DD-RSH-CAM run on K4ZnSb2 in R-3m, rhombohedral, under biaxial strain of -2% in the (10-10) plane finished: theoretical bandgap energy = 2.00 eV
PET-OMat-S (machine-learned potential) run on Ag3TaSSe3 in R3m, rhombohedral (remark: without LO-TO splitting) finished: ω_max(Γ) = 370 cm-1
HSE12s run on TaNbSn in I4mm finished: theoretical bandgap energy = 0.00 eV
HISS run on Y2ZnIn in P4/mmm, tetragonal, [001] axis strained uniaxially by +1.2% finished: lowest zone-center optical phonon frequency (negative if imaginary) = 105.7 cm-1
SevenNet-l3i5 (machine-learned potential) run on TiNbCu4Al2 in Pmm2, orthorhombic finished: isotropic shear modulus μ (Hill approximation) = 48.21 GPa, Young's modulus (Voigt–Reuss–Hill average) = 129.6 GPa, Poisson's ratio from the Hill-averaged bulk and shear moduli = 0.344, longitudinal sound velocity vl (polycrystalline) = 5.559 km/s, vt (polycrystal) = 2.711 km/s, Debye temperature (elastic) = 374.4 K
LDA run on MgSrCu2 in P6_3/mmc, hexagonal finished: formation energy from the elements = -0.06 eV per atom
SevenNet-l3i5 (machine-learned potential) run on V2Al3 in C2/m, monoclinic (remark: doubtful: it relaxed to a cell whose proportions differ from the given one's by over 8%) finished: K0 = 123 GPa
PET-MAD-S 1.6 (machine-learned potential) run on Rh2PdAl in I4/mmm finished: C44 = 115.9 GPa, Poisson's ratio from the Hill-averaged bulk and shear moduli = 0.355, longitudinal sound velocity vl (polycrystalline) = 5.358 km/s, vt (polycrystal) = 2.543 km/s, Debye temperature (elastic) = 353.7 K
evGW0@r2SCAN run on Ba4SrO5 in I4/m, tetragonal finished: theoretical smallest direct gap = 3.539 eV
r2SCAN+D3(BJ) run on Al2TeSBr2 in P-1, triclinic finished: harmonic mean of the directional hole effective masses = 1.245 m0, maximum zone-centre phonon frequency ω_max of the modelled cell = 490.3 cm-1
HSE06 run on antiferrodistortive strontium titanium oxide finished: formation energy from the elements = -3.28 eV per atom; vs experiment: SrTiO3 (perovskite, Pm-3m): formation enthalpy -1653 kJ/mol (galvanic cell measurements)
vdW-DF-cx run on cadmium orthosilicate (Cd2SiO4) in P-3m1, trigonal, in the Zn2SiO4 lattice finished: theoretical smallest direct gap = 2.331 eV
r2SCAN run on HfZrZnIn in P4mm, tetragonal finished: formation energy from the elements = -0.28 eV per atom
PET-OMAD-S+D3(BJ) (machine-learned potential) run on Al2CO in R-3m finished: K0 = 200 GPa
evGW@r2SCAN run on scandium(III) oxide (Sc2O3) in R-3, rhombohedral finished: theoretical bandgap energy = 7.62 eV; vs experiment: Sc2O3 (Ia-3): band gap 5.9 eV (single crystal)
r2SCAN+D3(BJ) run on Cs2NbOCl5 in I4mm, tetragonal finished: lowest zone-center optical phonon frequency (negative if imaginary) = 25.93 cm-1, direction-averaged optical dielectric constant = 2.895, n∞ (orientational average) = 1.702, extraordinary minus ordinary refractive index = -0.069
HSE06+D3(BJ) run on Sn2ZrSe6 in R-3 finished: volume = 24.7 Å3/atom
EAM (force field) run on TiTaNi2Al4 in Pmm2, -2% uniaxial strain along [001] (remark: doubtful: it relaxed to a cell whose proportions differ from the given one's by over 8%) finished: energy relative to the unstrained structure = 1.152 meV atom⁻¹, longitudinal stress in uniaxial tension (+) or compression (−) = -1.234 GPa
HSE06 run on LiLuC2O6 in R-3, rhombohedral, uniaxial [0001] strain of +2.4%, laterally clamped finished: theoretical smallest direct gap = 7.088 eV
PBEsol run on SrMgAg2In2 in P-3m1, trigonal finished: room-temperature resistivity = 16.9 micro-ohm cm
PBEsol run on La3CaAu in Pm-3m finished: formation energy from the elements = -0.03 eV per atom
PBEsol+D3 run on CaClI in C2/m, monoclinic (remark: without LO-TO splitting) finished: ω_max(Γ) = 246 cm-1
PBEsol+D3(BJ) run on Cu3N in Pm-3m, +1.5% biaxial strain in the (001) plane finished: volume = 13.4 Å3/atom; vs experiment: unstrained Cu3N (Pm-3m): volume 13.87 Å³/atom (diffraction)
rVV10 run on Pt3TeO2Se3 in Cm, monoclinic finished: Debye temperature (elastic) = 213.7 K